YCo3B2 (P6/mmm): theory against experiment

Volume: measured: 11.11 Å³/atom (diffraction) | calculated: OFR2 10.59 Å³/atom; MACE-MPA-0 (machine-learned potential) 10.84 Å³/atom; DFT-r2SCAN 10.71 Å³/atom; BLYP 11.31 Å³/atom; SevenNet-l3i5 (machine-learned potential) 10.95 Å³/atom; r2SCAN0 11.49 Å³/atom; B3LYP 11.15 Å³/atom; DFT-PBEsol 10.52 Å³/atom; PET-OMat-S (machine-learned potential) 10.87 Å³/atom; revPBE 11.06 Å³/atom; BEEF-vdW 10.99 Å³/atom; DFT (LDA) 10.27 Å³/atom; DFT-PBE 10.88 Å³/atom; DFT-HSE06 10.51 Å³/atom
Lattice constant c: measured: 3.036 Å (polycrystal, powder XRD) | calculated: vdW-DF-cx 3.007 Å; vdW-DF2 3.074 Å; B3LYP 2.957 Å; vdW-DF3-opt2 3.013 Å; RPBE 3.032 Å; DFT-PBE 3.009 Å; optB86b-vdW 3.017 Å; revPBE+D3 2.966 Å; r2SCAN+D4 2.933 Å; DFT-PBEsol 2.978 Å; DFT-r2SCAN 2.956 Å; MS2 2.938 Å; DFT (LDA) 2.948 Å; revTPSS 2.985 Å
Band gap: measured: 0 eV (a metal, no gap) | calculated: revTPSS 0.00 eV; DFT-r2SCAN 0.00 eV; revPBE 0.00 eV; DFT-PBEsol 0.00 eV; HSE12s 0.00 eV; DFT-PBE 0.00 eV; OFR2 0.00 eV; HSEsol 0.00 eV; WC 0.00 eV; DFT-HSE06 0.00 eV; AM05 0.00 eV; DFT (LDA) 0.00 eV; PBEsol+DMFT 0.00 eV; PBEsol+SOC 0.00 eV
Debye temperature: measured: 573 K (calorimetric, specific heat) | calculated: optB86b-vdW 622 K; revTPSS 645 K; r2SCAN+rVV10 653 K; DFT-PBE 615 K; r2SCAN+D4 653 K; r2SCAN+D3 656 K; DFT-PBEsol 630.7 K; DFT-r2SCAN 646 K; rev-vdW-DF2 620 K; vdW-DF2 570 K; LAK 623 K; RPBE 604 K; DFT (LDA) 645 K; PET-OMAD-S (machine-learned potential) 576.2 K
Lattice constant a: measured: 5.031 Å (polycrystal, powder XRD); 5.02 Å (polycrystal, X-ray diffraction); 5.033 Å (diffraction); 5.042 Å (298 K) | calculated: DFT (LDA) 4.907 Å; BLYP 5.072 Å; rev-vdW-DF2 4.968 Å; DFT-PBEsol 4.949 Å; rVV10 5.02 Å; HSE06+D3 5.015 Å; DFT-PBE 5.006 Å; r2SCAN+D3 5.011 Å; r2SCAN+rVV10 5.019 Å; r2SCANh 5.054 Å; DFT-r2SCAN 5 Å; vdW-DF2 5.096 Å; revTPSS 4.95 Å; BEEF-vdW 5.014 Å